Simulation summary

orthorhombic SrCl2 (strontium chloride) (#58); r2SCAN; atomic volume 32.9 Å³/atom [experiment: SrCl2 (Fm-3m): volume 28.30 Å³/atom (diffraction)]
monoclinic Cu5S4Y (#10); r2SCAN+rVV10; atomic volume 16.6 Å³/atom
tetragonal KN22Ti22 (#123); r2SCAN; atomic volume 10.8 Å³/atom
trigonal Ca2O5Sc2 (#164); r2SCAN; atomic volume 12.3 Å³/atom
CrNiSi2 (Pnma); r2SCAN; atomic volume 12.5 Å³/atom
cubic K3SbTe4 (#217); r2SCAN+rVV10; atomic volume 37.5 Å³/atom
monoclinic Ba2HfNbTe6 (#11); r2SCAN; atomic volume 33.4 Å³/atom
Na2NiSc2O5 (R3m); r2SCAN; atomic volume 11.2 Å³/atom
monoclinic CoIr2S5 (#15); r2SCAN+rVV10; atomic volume 15.9 Å³/atom
orthorhombic IrPtSbSiSn (#62); r2SCAN+rVV10; atomic volume 19.4 Å³/atom
tetragonal Cs2HgSn (#120); r2SCAN; atomic volume 47.0 Å³/atom
monoclinic Ag3Co3Sb4 (#12); r2SCAN+rVV10; atomic volume 17.8 Å³/atom
TaCoSi2 (Immm); r2SCAN; atomic volume 12.8 Å³/atom
rhombohedral Ca3NiSi6 (#160); r2SCAN; atomic volume 20.5 Å³/atom
LiZnTiRuO6 (R3); r2SCAN+U; atomic volume 10.1 Å³/atom
tetragonal YCrO4 (yttrium chromate(V)) (#141); r2SCAN+U; atomic volume 13.2 Å³/atom [experiment: volume 13.17 Å³/atom (diffraction)]